Sr2ZrNbO6 (I4/m), -2.4% biaxial strain in the (100) plane
functional: LDA
volume per atom: 13 Å³ per atom

Cd4Zn2S3Se3 (P3m1), +0.75% biaxial strain in the (0001) plane
functional: PBE
volume per atom: 26 Å³ per atom

iron palladium (#166)
functional: MEAM (force field)
volume per atom: 14 Å³ per atom

ordered Sn₀.₃₇₅Si₀.₆₂₅ (#38)
functional: GFN1-xTB (tight binding)
volume per atom: 25 Å³ per atom

TaPtSe₄ (#10)
functional: PBE+D3(BJ)
volume per atom: 22 Å³ per atom

Sn2Ge2SSe3 (R-3m)
functional: SCAN
volume per atom: 24 Å³ per atom

NaCl-type gadolinium(III) nitride, -0.5% biaxial strain parallel to (110)
functional: PET-OMat-S (machine-learned potential)
volume per atom: 15 Å³ per atom
experiment: unstrained GdN (Fm-3m): volume 15.62 Å³/atom (diffraction)

SnSiO4 (Pmn21), +1.2% biaxial strain in the (001) plane
functional: rigid-ion Morse (force field)
volume per atom: 10 Å³ per atom

ordered Al₂S₁.₅Se₁.₅ (#10)
functional: LDA
volume per atom: 20 Å³ per atom

GaAl₂P₃ (#156)
functional: PBE
volume per atom: 21 Å³ per atom

ordered AlAs₀.₅Sb₀.₅ (#160)
functional: PBE
volume per atom: 27 Å³ per atom

Ge₄C (#12)
functional: PET-OMAD-S (machine-learned potential)
volume per atom: 18 Å³ per atom

rocksalt boron nitride
functional: GFN1-xTB (tight binding)
volume per atom: 5 Å³ per atom
experiment: BN (F-43m): volume 5.91 Å³/atom (diffraction)

Hf3Ti2Ga3 (P63/mcm), +1.2% biaxial strain in the (0001) plane
functional: r2SCAN
volume per atom: 18 Å³ per atom

ordered SnS₀.₅Se₁.₅ (#187)
functional: LDA
remark: doubtful: it relaxed to a cell whose proportions differ from the given one's by over 8%
volume per atom: 23 Å³ per atom

WVSe2Te2 (P-6m2)
functional: rev-vdW-DF2
volume per atom: 23 Å³ per atom